Calculated properties

Within DFT (r2SCAN), LiBeH$_3$ (space group P$\bar{1}$) is found to have an average volume per atom of 8.1 Å³/atom. Experimentally, LiBeH3 (Pnma) has a volume of 6.30 Å³/atom (diffraction).
HfZrFe$_4$ (space group F$\bar{4}$3m) was studied in DFT (r2SCAN), where its average volume per atom equals 14.7 Å³/atom.
Within DFT (r2SCAN), YBiWO$_6$ (space group P$\bar{3}$1c) is found to have an average volume per atom of 14.1 Å³/atom.
Within DFT (r2SCAN), LaMg3Ga2 (space group C2/m) is found to have an average volume per atom of 22.9 Å³/atom.